Computed values

Crystal & Symmetry & System & Method & Remark & Result & experimental value \\
\hline
Ge2SiN4 & I-42d & +1% biaxial strain in the (001) plane & GGA-PBEsol & - & E_strain 1.872 meV atom⁻¹; average of the two in-plane principal stresses (tension taken as positive) 2.892 GPa & - \\
LaB6 & Pm-3m & - & optB88-vdW & - & N(E) within ~0.2 eV of EF 0.122 states/eV per atom & - \\
SbTiNbO6 & P-1 & - & r²SCAN & - & mean atomic volume 12 Å3/atom & - \\
SnGeO4 & Pnc2 & - & SevenNet-0 (machine-learned potential) & - & enthalpy of formation -1.6 eV/atom & - \\
AuPb2Sn2 & Aea2 & - & RPBE & doubtful: it includes the strain energy of another functional's geometry & enthalpy of formation 0.0 eV/atom & - \\
AuTlSeTe & P3m1 & at 2 GPa & SCAN & - & Fermi velocity averaged over the Fermi surface 2.767 10⁵ m/s & - \\
LuInN2 & P4/mmm & - & GGA-PBE & - & elastic stiffness coefficient c44 118.3 GPa & - \\
TiCrO2Cl2 & Pmm2 & - & rVV10 & - & enthalpy of formation -2.1 eV/atom & - \\
Zr4S2Se3Te3 & P3m1 & - & GGA-PBE & doubtful: it includes the strain energy of another functional's geometry & enthalpy of formation -1.1 eV/atom & - \\
HfZrCr4N6 & P3m1 & - & GGA-PBEsol & - & crystal density 8.144 g/cm^3; average nearest-neighbour interatomic distance 2.092 Å; a 3.063 Å; unit-cell parameter c 14.10 Å; avg. NN distance at the Cr site (6 neighbors) 2.085 Å & - \\
PbI2 & - & two-dimensional crystal & LDA & - & electron affinity χ 4.0 eV & - \\
TiSnS4 & Imma & -3% biaxial strain in the (001) plane & GGA-PBE & - & mean atomic volume 22 Å3/atom & - \\
GaAl2As3 & I-4m2 & +2% biaxial strain in the (001) plane & GFN1-xTB (tight binding) & - & mean atomic volume 23 Å3/atom & - \\
Hf2TiN3 & P-3m1 & -3% biaxial strain in the (0001) plane & GGA-PBE & - & N(E) within ~0.2 eV of EF 0.325 states/eV per atom & - \\
In2AlAs3 & I-4m2 & - & GGA-PBE & - & mean atomic volume 28 Å3/atom & - \\
Hf2Zr2Se3S5 & - & two-dimensional crystal, +3% biaxial strain in its plane & HSE & - & computed smallest direct gap 1.902 eV & - \\
Cs2SnF6 & P-3m1 & - & LDA & doubtful & reciprocal of the direction-averaged inverse hole effective mass 4.726 m0 & - \\
GaAlAsSb & P3m1 & - & HSE06@PBE & - & computed band gap Eg 0.7 eV & - \\
Li2TaNbO6 & P4/m & at 8 GPa & HSE06@PBE & - & computed smallest direct gap 4.157 eV & - \\
HfSiC2 & Cm & - & PET-MAD-S 1.6 (machine-learned potential) & - & lowest Γ-point phonon frequency excluding acoustic modes (imaginary reported as negative) 32.98 cm⁻¹ & - \\
FeCu3Co4Mn4Ni4 & I4mm & at 5 GPa & PET-OMat-S (machine-learned potential) & - & mean atomic volume 11 Å3/atom & - \\
Rb2WBr6 & Fm-3m & - & GGA-PBE & - & N(E) within ~0.2 eV of EF 1.264 states/eV per atom; Voigt–Reuss–Hill shear modulus 4.82 GPa; aggregate Young's modulus Y (VRH) 12.45 GPa; elastic stiffness coefficient c11 14.47 GPa; elastic stiffness coefficient c12 7.74 GPa; elastic stiffness coefficient c44 6.12 GPa & - \\
Ba2SrTi3O9 & P4mm & -2.4% biaxial strain in the (001) plane & GGA-PBE & - & out-of-plane strain normal to (001) 5.787 % & - \\
cubic SrSnO3 & - & - & r²SCAN & - & mean atomic volume 13 Å3/atom & SrSnO3 (Pnma): volume = 13.13 Å³/atom (diffraction) \\
BN & - & two-dimensional crystal & PBE+D3 & - & ionization potential 5.8 eV & - \\
NiSi2 & Fm-3m & - & GGA-PBE & - & mean atomic volume 13 Å3/atom & volume = 13.17 Å³/atom (diffraction) \\
Ca2ZrSnO6 & Amm2 & - & GGA-PBE & doubtful & unit-cell parameter c 9.800 Å & - \\
CuAlTe2 & P3m1 & -1% biaxial strain in the (0001) plane & PET-MAD-S 1.6+D3(BJ) (machine-learned potential) & - & E_strain 1.842 meV atom⁻¹; average of the two in-plane principal stresses (tension taken as positive) -1.118 GPa & - \\
YGaN2 & P4/mmm & at 3 GPa & GGA-PBE & - & a 3.302 Å; unit-cell parameter c 4.636 Å; crystal density 6.130 g/cm^3; average nearest-neighbour interatomic distance 2.318 Å; avg. NN distance at the Ga site (6 neighbors) 2.329 Å & - \\
InSn4 & Ccce & - & vdW-DF-C09 & - & enthalpy of formation 0.0 eV/atom & - \\
Cu2PbTiSe4 & I-4 & - & PET-OMat-S+D3(BJ) (machine-learned potential) & - & elastic stiffness coefficient c11 65.97 GPa; elastic stiffness coefficient c12 52.25 GPa; elastic stiffness coefficient c13 51.83 GPa; elastic stiffness coefficient c33 61.99 GPa; elastic stiffness coefficient c44 -12.70 GPa & - \\
Sc3NiBC3 & Cm & - & GGA-PBE & - & avg. NN distance at the Ni site (4 neighbors) 2.144 Å & - \\